Calculated properties

We ran DFT-LDA on Pt5NiAu4 (P4/mmm) and found that its mean density of states in a window of roughly ±0.2 eV centred on EF is 0.916 states/eV per atom, its degree of spin polarisation around EF is -13.64 % and its maximum site-projected spin moment is 0.687 Bohr magnetons.

We ran PBEsol+SOC on ZrCo5 (No. 191) and found that its mean density of states in a window of roughly ±0.2 eV centred on EF is 1.517 states/eV per atom, its maximum site-projected spin moment is 1.410 Bohr magnetons, its maximum absolute site-resolved orbital moment m_orb is 0.084 Bohr magnetons and its total-energy difference E − E_F-43m is 20.77 meV/atom.

We ran HSE06 hybrid DFT on Ta2TiSiC4 (No. 156) (+2% (10-10) biaxial strain) and found that its mean density of states in a window of roughly ±0.2 eV centred on EF is 0.379 states/eV per atom, its strain energy is 9.771 meV/atom and its mean biaxial stress (tension positive) is 6.180 GPa.

We ran GGA-PBEsol on Ti4TaCrSi4 (No. 156) and found that its mean density of states in a window of roughly ±0.2 eV centred on EF is 0.798 states/eV per atom, its degree of spin polarisation around EF is 3.96 % and its maximum site-projected spin moment is 0.458 Bohr magnetons.

When TaV5Rh2 (No. 115) (under biaxial strain of +2% in the (001) plane, other dimensions fixed) is calculated with BEEF-vdW (remark: doubtful: the average over energy may be far from the value at the Fermi level itself, and can even change the other way), the mean density of states in a window of roughly ±0.2 eV centred on EF is 0.903 states/eV per atom.

We ran vdW-DF3-opt2 on Zr2CoNiSb2 (No. 115) and found that its mean density of states in a window of roughly ±0.2 eV centred on EF is 0.451 states/eV per atom.

When Zn3CdBi (No. 11) is calculated with AM05, the mean density of states in a window of roughly ±0.2 eV centred on EF is 0.343 states/eV per atom.

When Sc2BiS (No. 166) is calculated with SCAN, the mean density of states in a window of roughly ±0.2 eV centred on EF is 0.493 states/eV per atom and the average band velocity magnitude at EF is 4.603 10⁵ m/s.

We ran rSCAN on NaCl-type scandium monoselenide (-1.5% (111) biaxial strain) and found that its mean density of states in a window of roughly ±0.2 eV centred on EF is 0.592 states/eV per atom, its average band velocity magnitude at EF is 6.604 10⁵ m/s, its strain energy is 3.563 meV/atom and its mean biaxial stress (tension positive) is -1.686 GPa.

We ran BLYP on Ti3Al2Cu (No. 164) and found that its mean density of states in a window of roughly ±0.2 eV centred on EF is 0.908 states/eV per atom.

When Y2Fe2In (No. 65) (-1.6% (010) biaxial strain) is calculated with vdW-DF-cx, the mean density of states in a window of roughly ±0.2 eV centred on EF is 0.944 states/eV per atom.

When Sc5In4Sn (No. 123) is calculated with OFR2, the mean density of states in a window of roughly ±0.2 eV centred on EF is 1.026 states/eV per atom.

When UAl2 (uranium dialuminide) (No. 227) (uniaxial [001] strain of +3%, laterally clamped) is calculated with PBEsol+SOC, the mean density of states in a window of roughly ±0.2 eV centred on EF is 1.866 states/eV per atom, the maximum site-projected spin moment is 1.869 Bohr magnetons and the maximum absolute site-resolved orbital moment m_orb is 1.732 Bohr magnetons.

We ran optB88-vdW on BiNiO3 (bismuth nickel oxide) (No. 160) (lattice fixed to that of BiFeO3) and found that its mean density of states in a window of roughly ±0.2 eV centred on EF is 0.554 states/eV per atom, its degree of spin polarisation around EF is -26.67 % and its maximum site-projected spin moment is 0.286 Bohr magnetons. Experimentally, unstrained BiNiO3 (P-1) has an ordered moment of 1.76 μB (for Ni, 5 K, neutron powder diffraction).

We ran r2SCAN meta-GGA on Ta3Co5 (Cmmm) (-1.2% uniaxial strain along [010]) and found that its mean density of states in a window of roughly ±0.2 eV centred on EF is 0.860 states/eV per atom, its strain energy is 1.426 meV/atom and its tension-positive uniaxial stress is -2.703 GPa.

When 1T-vanadium(IV) selenide (under 1.5 GPa pressure) is calculated with GGA-PBEsol, the mean density of states in a window of roughly ±0.2 eV centred on EF is 0.594 states/eV per atom, the average band velocity magnitude at EF is 3.055 10⁵ m/s, the degree of spin polarisation around EF is -1.49 % and the maximum site-projected spin moment is 0.644 Bohr magnetons.